rhombohedral Sb2TeS2 [R-3m], (0001)-oriented surface | r2SCAN+rVV10 | specific surface energy: 0.15 J m⁻²
monoclinic Cu2HgSnTe2Se2 [C2] | r2SCAN+rVV10 | incompressibility: 57 GPa
monoclinic BiScO3 | r2SCAN+rVV10 | net magnetization: 0.00 μB/atom
orthorhombic Ca3Ge2O7 [Cmc21], (001)-oriented surface | r²SCAN | specific surface energy: 1.19 J m⁻²
tetragonal MnAu4 [I4/m] | r²SCAN | enthalpy of formation: -0.20 eV per atom
orthorhombic NiTeO3 [Pnma] | HSE06 | calculated energy gap: 3.80 eV
monoclinic CsAg5Te4 [P2/c] | r²SCAN | incompressibility: 31 GPa
orthorhombic InV2O5 [Cmcm], (010)-oriented surface | r²SCAN | specific surface energy: 1.13 J m⁻²
orthorhombic MnCoP [Pnma] | r²SCAN | largest local moment: 3.15 μB | abs(P(EF)): 48 % | energy of the lowest non-ferromagnetic order relative to the ferromagnetic state: 49 meV per magnetic atom
orthorhombic Ag2ZnBr2Cl2 [Pmn21], (010)-oriented surface | r2SCAN+rVV10 | specific surface energy: 0.25 J m⁻²
monoclinic Na4GaAl2Ge3O12Br [Cc] | HSE06 | calculated energy gap: 5.27 eV
orthorhombic ScAsS [Pnma], temperature: 300 | HSE06 | 4-phonon scattering normalised by total scattering for heat-transporting modes at 300 K (phonon Boltzmann equation, HSE06 hybrid DFT): 5.3 % | κ-weighted median phonon MFP (HSE06, BTE, 300 K): 11.1 nm
cubic AcMnO3 [Pm-3m] | r²SCAN | theoretical density: 8.81 g/cm³ | formation energy ΔEcp relative to the most competing phases: -67 meV/atom | cohesive energy of the solid: 6.07 eV per atom | electronic DOS g(EF): 0.10 per eV per atom
orthorhombic Ti7Sn3O20 [Cmmm] | r2SCAN, of the electrons alone, at long wavelengths | n_max − n_min: 0.180 | index of refraction: 2.436
PdAu2Pb2 [C2/c] | r²SCAN | lowest principal value of ρe-ph at 300 K from the r2SCAN functional: 28.18 μΩ-cm | ratio of the largest to the smallest principal resistivity calculated with r2SCAN: 1.30 | ρph(77 K) from Ziman's formula with r2SCAN: 7.84 μΩ-cm | temperature coefficient of the phonon-limited resistivity at 300 K in r2SCAN: 0.337 % per K | τ_Drude (300 K, r2SCAN): 6.0 fs | Drude plasma frequency calculated with r2SCAN: 4.95 eV
tetragonal Li2EuGeSe4 [I-42m] | r²SCAN (remark: without scattering by spins) | lattice thermal conductivity along the a axis at 300 K from the Boltzmann transport equation with r2SCAN: 1.94 W/(m·K) | κ_lat,b (300 K, BTE, r2SCAN): 1.94 W/(m·K) | c-axis phonon thermal conductivity κph at T = 300 K (Boltzmann transport equation, r²SCAN meta-GGA): 1.51 W/(m·K) | lattice contribution to the thermal conductivity at 300 K (directional average, single isotope per element, r2SCAN + BTE): 1.84 W/(m·K) | phonon thermal conductivity κph in the direction where it is highest, from the Boltzmann equation with r2SCAN at 300 K: 1.94 W/(m·K)
B4 MgSe, (10-10)-oriented surface | r2SCAN+rVV10 | E_vac − E_VBM: 6.43 eV
orthorhombic ScFe2Si2 [Pbcm] | r²SCAN | largest local moment: 2.20 μB | net magnetization: 0.00 T | energy of the lowest non-ferromagnetic order relative to the ferromagnetic state: -94 meV per magnetic atom
Bi3InTe6 [R3m], start: HSE06 | GW (G₀W₀@HSE06) | calculated energy gap: 0.58 eV
monoclinic CrTiVS4 [Cm] | Boltzmann equation in r2SCAN (remark: without scattering by spins) | lattice thermal conductivity anisotropy ratio κ_max/κ_min at 300 K (BTE, r2SCAN): 1.37 | minimum over directions of the lattice thermal conductivity κl at 300 K from r2SCAN Boltzmann transport: 7.51 W/(m·K) | Tr(κL)/3 (r2SCAN, T = 300 K): 8.96 W/(m·K)
Y6MnTe2 [P-62m] | r²SCAN | enthalpy of formation: -0.71 eV per atom
LiNbO3-type PbNiO3 | r²SCAN | shear elastic modulus: 67 GPa | Young's modulus: 174 GPa
cubic Y4Ir7Ge6 [Im-3m] | r²SCAN | net magnetization: 0.00 μB/atom
triclinic Mg4TiN4 [P-1] | Boltzmann equation in r2SCAN | off-diagonal share of the lattice thermal conductivity at 300 K from r2SCAN Boltzmann transport: 4.65 % | lattice thermal conductivity anisotropy ratio κ_max/κ_min at 300 K (BTE, r2SCAN): 1.23 | minimum over directions of the lattice thermal conductivity κl at 300 K from r2SCAN Boltzmann transport: 11.86 W/(m·K) | average phonon broadening relative to mode frequency at 300 K from the BTE with the r2SCAN functional: 1.14 % | Tr(κL)/3 (r2SCAN, T = 300 K): 12.94 W/(m·K)
LaLuO3 [Pnma] | DD-RSH-CAM with spin-orbit coupling | calculated energy gap: 7.56 eV [observed: optical gap = 5.6 eV (at an unstated temperature, on a single crystal)]
Cu2InAlSe3S [P1] | r²SCAN | average volume per atom: 22.2 Å3/atom
monoclinic Ni3RhSi4 [P21/m], start: r²SCAN | G₀W₀@r2SCAN | τe at 2 eV (G₀W₀): 9.5 fs | G0W0 electron inelastic mean free path at 2 eV: 4.9 nm | G0W0 hole lifetime at 2 eV: 10.0 fs | hot-hole inelastic mean free path λh at 2 eV from one-shot GW: 1.2 nm | G0W0 electron inelastic mean free path at 5 eV: 1.8 nm
defect spinel Zn2Ti3O8 | r2SCAN+U | r2SCAN+U BTE 4ph share of heat-carrying phonon scattering at T = 300 K: 6.4 %
orthorhombic CdGaAsS [Pmn21] | r2SCAN+rVV10 | net magnetization: 0.00 μB/atom
orthorhombic Dy3GaO6 [Cmc21] | r2SCAN0 (remark: 4f levels left out) | calculated energy gap: 6.54 eV
Y2TiAl3 [R-3m] | r²SCAN | square root of the Fermi-surface average of v_F²: 2.68 10⁵ m/s | a-axis plasma energy ħω_p: 1.59 eV | plasma frequency for light polarized along b: 1.59 eV | ħω_p,c: 1.47 eV
Tm3Fe2Ge3 [Cmcm] | PBEsol | average volume per atom: 17.8 Å3/atom